{"compound": "rhombohedral strontium indium selenide SrIn2Se2", "space_group": "R-3m", "method": "r²SCAN+rVV10", "volume [Å³/atom]": 29.1}
{"compound": "orthorhombic magnesium tungsten boride MgWB4", "space_group": "Immm", "method": "r²SCAN", "volume [Å³/atom]": 8.8}
{"compound": "monoclinic TaOIBr", "space_group": "C2/m", "method": "r²SCAN+rVV10", "volume [Å³/atom]": 25.1}
{"compound": "tetragonal K-Tl compound KTl4", "space_group": "I4/mmm", "method": "r²SCAN", "volume [Å³/atom]": 34.8}
{"compound": "CsIn2Sb2", "space_group": "I4/mmm", "method": "r²SCAN+rVV10", "volume [Å³/atom]": 36.9}
{"compound": "rhombohedral lithium thallium scandium chloride LiTl2ScCl6", "space_group": "R-3", "method": "r²SCAN", "volume [Å³/atom]": 25.2}
{"compound": "Cs3H(SH)2", "space_group": "P4/n", "method": "r²SCAN+rVV10", "volume [Å³/atom]": 25.8}
{"compound": "hexagonal sodium lanthanum copper bromide NaLa2Cu2Br2", "space_group": "P-6m2", "method": "r²SCAN", "volume [Å³/atom]": 26.6}
{"compound": "tetragonal actinium niobium oxide AcNbO4", "space_group": "I4_1/a", "method": "r²SCAN", "volume [Å³/atom]": 15.3}
{"compound": "monoclinic Ca6Ge2Se3S5", "space_group": "Pm", "method": "HSE", "volume [Å³/atom]": 23.6}
{"compound": "tetragonal GeO2", "space_group": "P4_2/nmc", "method": "r²SCAN+rVV10", "volume [Å³/atom]": 10.7, "lab value": "GeO2 (P42/mnm): volume 9.23 Å³/atom (diffraction)"}
{"compound": "cubic Y-Mg-Tl compound YMgTl2", "space_group": "Fm-3m", "method": "GGA-PBE", "volume [Å³/atom]": 26.0}
{"compound": "tetragonal lanthanum ruthenium phosphide LaRu2P2", "space_group": "I4/mmm", "method": "GGA-PBEsol", "volume [Å³/atom]": 17.1}
{"compound": "celestine (SrSO4)", "method": "r²SCAN+rVV10", "volume [Å³/atom]": 12.6, "lab value": "volume 12.79 Å³/atom (diffraction)"}
{"compound": "rhombohedral Zr-Cu-Be compound ZrCu2Be3", "space_group": "R3m", "method": "r²SCAN", "volume [Å³/atom]": 11.7}
{"compound": "NaAcPo2", "space_group": "R-3m", "method": "HSE", "volume [Å³/atom]": 39.5}